Computed values

The (010) surface plane of Rh2O3(II)-type In₂O₃ (8.4 Å thick) was studied in DFT (PBE), where its nearest-neighbor distance averaged over all atoms equals 2.130 angstrom, its slab thickness d between the centres of the outermost atoms equals 7.853 angstrom and its shortest interatomic distance d_min equals 2.043 angstrom.

Within r2SCAN meta-GGA, a neutral Sn vacancy (site 1 of 2) in Sn2Si3Ge5 (Cm) (30-atom cell) is found to have a density of states within about 0.4 eV of the Fermi energy of 0.196 states/eV per atom.

Within HSE06@PBE, the (11-20) surface plane of HfSiC₂ (P3m1) (8.3 Å thick) is found to have a calculated minimum direct energy gap of 2.159 eV.

Within PET-OMat-S (machine-learned potential), the (110) surface of NiAs2 (Fm-3m) (8.3 Å film) is found to have an E_surf of 0.53 J m⁻².

PdPtNi₂Ge₂Si₂ (Pm) was studied in WC, where its density of states within about 0.4 eV of the Fermi energy equals 0.291 states/eV per atom.

wurtzite CdO was studied in r2SCAN meta-GGA, where its calculated widest band gap in the vicinity of the Fermi level equals 0.241 eV and its calculated energy gap between occupied and unoccupied states equals 0.150 eV. Measurements on CdO (Fm-3m) find an optical gap of 2.3 eV (undoped).

Within SevenNet-0+D3(BJ) (machine-learned potential), Sn₂GeSe₆ (C2/m) is found to have a bulk modulus B0 of 24 GPa.

The (10-10) surface plane of stage-1 LiC₆ (3.7 Å thick) was studied in DFT (PBE), where its nearest-neighbor distance averaged over all atoms equals 1.474 angstrom, its slab thickness d between the centres of the outermost atoms equals 2.358 angstrom and its shortest interatomic distance d_min equals 1.291 angstrom.

Within DFT-LDA, a neutral missing In atom (v_In) in Ba₄In₂S₅Te₂ (P4/mbm) (26 atoms per supercell, pure elements as reference) (remark: doubtful: it includes the strain energy of another functional's geometry) is found to have a formation energy of 4.80 eV.

Within DFT (PBE), the (010) surface of ZrTiNbN3 (Imm2) (4.4 Å film) is found to have an E_surf of 1.25 J m⁻².

Within revTPSS, the (110) surface plane of InP (10.5 Å thick) is found to have an ionization energy of 5.18 eV. In the lab, it shows an ionisation energy of 5.85 eV ((110) face, photoemission).

Within DFT-LDA, the (010) surface plane of In₂GaP₃ (Imm2) (6.1 Å thick) is found to have an E_surf of 0.90 J m⁻².

Within PBE+D3(BJ), substitutional In on the Sn site (In_Sn) in ZrSnS₃Se (P3m1) (substitution level 1/4) is found to have a unit-cell parameter a of 3.685 angstrom, a length of lattice vector c of 11.55 angstrom, an average nearest-neighbor distance at the 6-coordinate dopant site of 2.620 angstrom and a volumetric strain based on volume per atom of -1.617 %.

A neutral Al interstitial in GaAl6Sb7 (I-4m2) (28-atom cell) was studied in DFT (PBEsol), where its displacement d_max of the most displaced host atom equals 0.081 angstrom.

Within DFT (PBE), the (100) surface plane of TaVN (P4/nmm) (6.1 Å thick) is found to have an electron work function of 3.84 eV.

Within DFT-LDA, WSeTe (Pm) is found to have an average volume per atom of 22.3 Å³ per atom.

CaCdCl₄ (C2/m) was studied in r²SCAN+D3(BJ), where its calculated bandgap energy equals 4.40 eV.

The (010) surface of Cu2ClBr (Pmc21) (13.2 Å film) was studied in SevenNet-0 (machine-learned potential), where its E_surf equals -0.04 J m⁻².

Substitutional In on the Ge site (In_Ge) in Si₃GeC₄ (P-43m) (substitution level 1/4) was studied in r²SCAN+rVV10 (remark: doubtful: it includes the strain energy of another functional's geometry), where its ΔE_sub equals 2.94 eV.

A two-dimensional crystal of molybdite (MoO₃) (2 monolayers) was studied in vdW-DF2, where its cleavage energy equals 0.39 J m⁻².

Within DFT (PBE), Al substituting for Ge (4-fold site) in CaBe2Ge2 (Cmme) (1 in 12) is found to have a unit-cell parameter a of 5.650 angstrom, a b-axis lattice constant of 5.684 angstrom, a length of lattice vector c of 9.950 angstrom, an average nearest-neighbor distance at the 4-coordinate dopant site of 2.440 angstrom and a volumetric strain based on volume per atom of -0.409 %.

Within PET-OMat-S (machine-learned potential), a neutral missing Si atom (v_Si) (next to 7 Co, 5 Ge and 1 Si) in Co₂GeSi (P2₁) (32 atoms per supercell, pure elements as reference) is found to have a formation energy of 1.80 eV.

Within HSE06@PBE, the (010) surface plane of sinoite (Si₂N₂O) (11.1 Å thick) is found to have an ionization energy of 7.48 eV.

The (11-20) surface plane of TiCu (P-6m2) (5.3 Å thick) was studied in DFT (PBEsol), where its density of states within about 0.2 eV of the Fermi energy equals 1.300 states/eV per atom.